Computed values

triclinic Na3CrO3F3 (P1), NM calculation
functional: r2SCAN+rVV10
calculated minimum direct band gap: 3.04 eV

rhombohedral KAgTeO3 (R3c)
functional: HSE
calculated minimum direct band gap: 4.10 eV

tetragonal Ag4CuI4Br (I4)
functional: HSE
calculated minimum direct band gap: 2.13 eV

orthorhombic Pb3UO6 (Pnma)
functional: HSE
calculated minimum direct band gap: 2.84 eV

NaSn2F5 (I4/mmm)
functional: HSE
calculated minimum direct band gap: 4.49 eV

tetragonal KMnP (P4/nmm)
functional: HSE
calculated minimum direct band gap: 2.13 eV

rhombohedral CaZn2O3 (R3m)
functional: HSE
calculated minimum direct band gap: 3.10 eV
theoretical density: 4.71 g cm⁻³
decomposition energy (negative if stable): 86 meV atom⁻¹

tetragonal LaOBr (P4/nmm)
functional: HSE
calculated minimum direct band gap: 5.29 eV
experiment: optical gap = 5.35 eV (powder, diffuse reflectance edge)

tetragonal PbMoO4 (I41/amd)
functional: HSE
calculated minimum direct band gap: 3.84 eV

CdPtF6 (R-3)
functional: HSE
calculated minimum direct band gap: 4.45 eV

monoclinic Na2GeSeCl2 (P21/m)
functional: HSE
calculated minimum direct band gap: 1.04 eV

B3 AgCl
functional: HSE
calculated minimum direct band gap: 2.68 eV
experiment: AgCl (phase not stated): smallest direct gap = 5.46 eV (4.2 K, exciton peak plus binding energy, optical absorption)

tetragonal CsRbCd2F6 (P4/mmm)
functional: r2SCAN+rVV10
calculated minimum direct band gap: 5.52 eV

ZnSnSb2 (I-42d)
functional: HSE
calculated minimum direct band gap: 0.49 eV
experiment: band gap = 0.4 eV

tetragonal WSF4 (I4mm)
functional: HSE
calculated minimum direct band gap: 4.73 eV

monoclinic Ta2O5 (C2/c)
functional: r²SCAN
calculated minimum direct band gap: 3.39 eV
experiment: Ta2O5 (Amm2): band gap = 4.0 eV (powder, diffuse reflectance)